Computed values

BaAgBi (#194) by GGA-PBE -> volume per atom 34 Å^3/atom; vs observed: volume 32.39 Å³/atom (diffraction)
LaLuGeI2, sheet, 180°-twisted bilayer, I-on-Ge stacking by HSE (remark: doubtful: the run may have ended in a false, metastable or unconverged electronic or spin state) -> electron affinity χ 4.1 eV